First-principles data

PBEsol gives a Pt atom occupying a Ni lattice site (PtNi) in Ca₄NiO₆ (space group No. 167) (1 in 4) a computed widest gap near the Fermi level of 1.079 eV and a computed gap between filled and empty levels of 1.079 eV.
OFR2 gives a Ga atom occupying a Zn lattice site (GaZn) in CdSnZnO₃ (space group No. 11) (1 in 4) a computed widest gap near the Fermi level of 0.688 eV and a computed gap between filled and empty levels of 0.000 eV.
TPSSh predicts that TaAt₄ (space group No. 12) has a computed widest gap near the Fermi level of 0.614 eV and a computed gap between filled and empty levels of 0.614 eV.
r2SCAN+D4 predicts that Ca₄NAsTe (space group No. 63) has a computed widest gap near the Fermi level of 1.059 eV and a computed gap between filled and empty levels of 1.059 eV.
evGW0@r2SCAN gives a vanadium atom occupying a Ti lattice site in tetragonal PbTiO₃ (25% V) a computed widest gap near the Fermi level of 2.049 eV and a computed gap between filled and empty levels of 2.049 eV.
r2SCAN+D3(BJ) gives a Br atom occupying a F lattice site (BrF) (1-fold site) in CsSbF₄ (space group No. 5) (1 in 16) a computed widest gap near the Fermi level of 4.464 eV and a computed gap between filled and empty levels of 4.464 eV.
r2SCAN+D3(BJ) predicts that a Ga atom occupying a B lattice site (GaB) (site 2 of 2) in CaB₄O₇ (space group No. 31) (1 in 16) has a computed widest gap near the Fermi level of 6.824 eV and a computed gap between filled and empty levels of 6.824 eV.
TASK gives a Te atom occupying a S lattice site (TeS) (site 5 of 9) in Nb₂S₉ (space group No. 2) (5.56% Te) a computed widest gap near the Fermi level of 1.352 eV and a computed gap between filled and empty levels of 1.352 eV.
rev-vdW-DF2 predicts that SnGeSe2 (space group Pmn21) has a computed widest gap near the Fermi level of 0.422 eV and a computed gap between filled and empty levels of 0.422 eV.
Experiment gives undoped LaZnAsO (tetragonal ZrCuSiAs-type, P4/nmm) a band gap of 1.5 eV (quoted from earlier work). LDA gives a Sb atom occupying an As lattice site (SbAs) in ZrCuSiAs-type LaZnAsO (12.5% Sb) a computed widest gap near the Fermi level of 0.338 eV and a computed gap between filled and empty levels of 0.338 eV.
MGGAC predicts that Mg2Zn4Se3Te3 (space group Cm) has a computed widest gap near the Fermi level of 2.546 eV and a computed gap between filled and empty levels of 2.546 eV.
RS-DDH gives As substituting for Zn in ZnWO4 (space group P2/c) (1 in 4) a computed widest gap near the Fermi level of 2.309 eV, a computed gap between filled and empty levels of 1.297 eV, a net spin moment of the cell of 1 μB and a largest spin moment on one atom of 0.420 μB.
When undoped YTaO4 (C2/c) is measured, the band gap is 5.0 eV (transmittance). HSE06 gives a Bi atom occupying a Ta lattice site (BiTa) in M-YTaO₄ (1 in 4) a computed widest gap near the Fermi level of 3.822 eV and a computed gap between filled and empty levels of 3.822 eV.
LDA gives a neutral O interstitial (Oᵢ) in K₂Ag₂TiS₄ (space group No. 21) (36-atom cell) a computed widest gap near the Fermi level of 1.520 eV and a computed gap between filled and empty levels of 1.520 eV.
DD-r2SCANH predicts that CsCdN3O6 (space group R3) has a computed widest gap near the Fermi level of 6.508 eV and a computed gap between filled and empty levels of 6.508 eV.
HSE06 predicts that Sb substituting for Se (site 5 of 5) in Ga8Te3Se5 (space group P3m1) (6.67% Sb) has a computed widest gap near the Fermi level of 0.616 eV and a computed gap between filled and empty levels of 0.000 eV.